First-principles data

formula; symmetry; method; volume [Å³/atom]; experiment
trigonal CdSb₂O₆; #162; r2SCAN; 12.8; -
Magnéli phase V₈O₁₅; -; r2SCAN+U; 10.1; volume = 9.90 Å³/atom (diffraction)
orthorhombic BaSi₂B₂O₈; #62; r2SCAN; 11.7; volume = 11.57 Å³/atom (diffraction)
orthorhombic ZnIrHf; #62; r2SCAN; 16.8; -
monoclinic Sb₂TeSe₂; #12; r2SCAN; 31.3; Sb2TeSe2 (R3m): volume = 28.79 Å³/atom (diffraction)
Ca2MgPd2; Immm; r2SCAN; 22.6; -
cubic Li₃SeF; #221; r2SCAN; 12.4; -
TiGa6; P63/mmc; r2SCAN; 16.9; -
tetragonal pentatantalum trisilicide; -; r2SCAN; 15.8; volume = 15.76 Å³/atom (diffraction)
MgNi2P4; Fddd; r2SCAN; 15.6; -
BaNiZn2; Cmcm; r2SCAN; 21.5; -
monoclinic Al₁₄Ca₁₃; #12; r2SCAN+rVV10; 25.6; -
trigonal Sr₂TeCl₂; #164; r2SCAN; 32.2; -
monoclinic Fe₂LiNaSi₄O₁₂; #5; r2SCAN+U; 10.6; -
Hg2CdTe2S; Imm2; r2SCAN+rVV10; 31.3; -
monoclinic BiRbO₂; #15; r2SCAN; 21.4; -